DFT results

DFT (PBEsol) gives Fe6CN2 (P-31m) (at 20 GPa) (remark: doubtful) a lattice constant a of 4.506 Å.
HSE06+BSE predicts that KBa2O6I (R-3) has a binding energy of the lowest direct exciton of 1.742 eV, a reflectance at 589 nm of 9.497 % and a refractive index at 589 nm of 1.891.
BLYP predicts that PtIrNi2Al4 (Pmm2) has a volume of 13.9 Å³ per atom.
r2SCAN+rVV10 predicts that Al2B5N4As3 (Imm2) has a density of states within about 0.4 eV of the Fermi level of 0.126 states/eV per atom.
r2SCAN meta-GGA gives BaSrAgBi (F-43m) (+2% biaxial strain in the (111) plane) a lattice constant a of 8.305 Å, a density of 6.287 g/cm³, a mean distance to the nearest neighbour of 3.499 Å, a shortest distance from Sr to its first shell of neighbours of 3.475 Å, a longest distance from Sr to its first shell of neighbours of 3.636 Å and a strain normal to the (111) plane of -1.403 %.
HSE06 hybrid DFT gives magnesium ditantalate (Cmmm) (remark: doubtful: it includes the strain energy of another functional's geometry) an energy of formation of -2.95 eV per atom.
optB88-vdW gives Hf2Zr2CN3 (P3m1) a density of states within about 0.2 eV of the Fermi level of 0.260 states/eV per atom.
B3LYP predicts that C2H4P4 (Cc) has a calculated band gap of 2.31 eV.
r2SCAN meta-GGA gives HfZrPtCo (F-43m) a density of states within about 0.2 eV of the Fermi level of 0.887 states/eV per atom, a mean Fermi velocity of 3.341 10⁵ m/s, a spin polarisation near the Fermi level of -14.49 %, a shear modulus (Hill average) of 46.39 GPa, a Young's modulus (Hill average) of 127.1 GPa and an elastic constant C11 of 207.1 GPa.
PET-OMat-S (machine-learned potential) gives TaNb3C4 (P2_1/m) (at 3 GPa) a volume of 11.3 Å³ per atom.
PBEsol+DMFT predicts that Fe5GaAl2 (P42/mmc) has a largest lasting moment of a d shell in the paramagnet of 2.178 μB and a largest instantaneous moment of a d shell of 2.513 μB.
r2SCAN meta-GGA predicts that HfZrVTe6 (Cm) (spins ferromagnetic) has a net moment of 0.19 μB per atom.
r2SCAN meta-GGA predicts that ZrAgAl (P-62m) has a bulk modulus of 122 GPa.
r2SCAN+D3(BJ) predicts that Rb2KAu3Bi2 (R-3m) (+4.5% shear strain between [0001] and [11-20]) has a calculated smallest direct gap of 1.337 eV.
r2SCAN meta-GGA gives BaPbAl4S8 (P422) (+1.5% biaxial strain in the (100) plane) a volume of 24.9 Å³ per atom.
r2SCAN meta-GGA gives BaHSeI (P63mc) a hole mass (harmonic mean over directions) of 1.897 m_e, a shear modulus (Hill average) of 5.53 GPa, a Young's modulus (Hill average) of 14.95 GPa, an elastic constant C11 of 24.85 GPa and an elastic constant C12 of 18.60 GPa.
DD-r2SCANH predicts that Ca3MgZn2N2As2 (Pm) has a calculated smallest direct gap of 1.335 eV and a median energy of the optical transitions of 4.609 eV.
DFT (PBEsol) predicts that MgZn5S6 (C222) has a hole mass (harmonic mean over directions) of 0.399 m_e and a median energy of the optical transitions of 6.192 eV.
HSE06 hybrid DFT gives InBPSb (Pmmm) a density of states within about 0.2 eV of the Fermi level of 0.370 states/eV per atom.
HSE06 hybrid DFT gives zirconium disulphide (Pmmn) (remark: doubtful: it includes the strain energy of another functional's geometry) an energy of formation of -1.48 eV per atom. In the lab, ZrS2 (P-3m1) shows a formation enthalpy of -573 kJ/mol (powder, assessed value from the OECD NEA thermochemical review).
MACE-MPA-0+D3(BJ) (machine-learned potential) gives Ba4Sr3MgGe4 (Pm) (+2.25% biaxial strain in the (001) plane) a volume of 33.9 Å³ per atom.
PBE+U gives Li2FeGaF7 (Imma) a largest spin moment on one atom of 3.780 μB.
r2SCAN0 predicts that AgCuIn2Te4 (I-4) has a calculated smallest direct gap of 1.726 eV.
EAM (force field) gives Mo8Ni (I4/mmm) an elastic constant C44 of 107.9 GPa, a Poisson's ratio (Hill average) of 0.291, a longitudinal speed of sound in a polycrystal of 6.161 km/s, a transverse speed of sound in a polycrystal of 3.347 km/s and an elastic Debye temperature of 447.7 K.
DFT-LDA gives Sn2Ta2O7 (C2/m) a calculated band gap of 1.78 eV.
HSE06+BSE gives Mg7MnO8 (P4/mmm) (-0.5% uniaxial strain along [110]) a binding energy of the lowest direct exciton of 0.853 eV, a reflectance at 589 nm of 7.744 % and a refractive index at 589 nm of 1.771.
r2SCAN meta-GGA predicts that Pd5Pt (P-62m) has a lowest optical phonon at the zone centre (negative if imaginary) of 56.13 cm⁻¹.
CAM-B3LYP gives AgAlTiSe4 (I-4) a calculated smallest direct gap of 5.080 eV and a median energy of the optical transitions of 8.473 eV.
HSE06 hybrid DFT predicts that La3Au2 (I4/mmm) has an energy of formation of -0.63 eV per atom.
evGW0@r2SCAN gives Mg2PbZnTe4 (Pm) a calculated smallest direct gap of 2.279 eV and a median energy of the optical transitions of 5.147 eV.
MACE-MPA-0 (machine-learned potential) gives Ti2V2C3N (R-3m) a volume of 9.4 Å³ per atom.
r2SCAN meta-GGA predicts that Ni4Au2CuAgPb8 (C2/m) (at 2 GPa) has a longest distance from Pb to its first shell of neighbours of 2.899 Å and a change in volume of -2.373 %.